DFT results

formula & space group & measured & theory & volume [Å³ per atom] \\
\hline
Be3Al2F12 & R-3c & - & DFT (r2SCAN) & 12 \\
Mg3Ga4Al2Te12 & P1 & - & DFT (r2SCAN) & 35 \\
CuGaI4 & I-4 & volume = 35.91 Å³/atom (diffraction) & DFT (r2SCAN) & 38 \\
BaBi2O4 & C2/m & - & r²SCAN+rVV10 & 19 \\
MgCo2O4 & P4122 & - & r²SCAN+U & 10 \\
NiRhGe2 & Pmn21 & - & DFT (r2SCAN) & 14 \\
TiV2O7 & C2/c & - & r²SCAN+U+rVV10 & 10 \\
CdIn2SnN4 & Pmc21 & - & r²SCAN+rVV10 & 15 \\
germanium monosulfide & I41/acd & GeS (Pnma): volume = 20.48 Å³/atom (diffraction) & r²SCAN+rVV10 & 27 \\
copper zinc silicon selenide & P-42m & - & DFT (r2SCAN) & 21 \\
Hg32Be6GeTcSe40 & P-4 & - & r²SCAN+rVV10 & 27 \\
NaSrGaO3 & Pna21 & - & DFT (r2SCAN) & 15 \\
Mn6In2O9 & P-31m & - & r²SCAN+U & 12 \\
GaCr8Te16 & R-3m & - & r²SCAN+rVV10 & 26 \\
Y5N3Te3 & Cmcm & - & DFT (r2SCAN) & 27 \\
ZrCo2Ge2 & I4/mmm & - & DFT (r2SCAN) & 14 \\
Sr5Ge2Te2 & Cmce & - & r²SCAN+rVV10 & 33 \\
SnGeF4 & Cmce & - & r²SCAN+rVV10 & 16 \\
Rb16K15InO8Cl16 & Cm & - & r²SCAN+rVV10 & 30 \\
Mg2Hf4N & P-3m1 & - & DFT (r2SCAN) & 19 \\
KCr22S36 & P-1 & - & r²SCAN+U & 20 \\
Hg2Co12Si16O41Cl8 & Cm & - & r²SCAN+U+rVV10 & 14 \\
Li3NbO4 & I-43m & volume = 9.30 Å³/atom (295 K, diffraction) & DFT (r2SCAN) & 9 \\
Rb2HgSe2 & I4/mmm & - & r²SCAN+rVV10 & 41 \\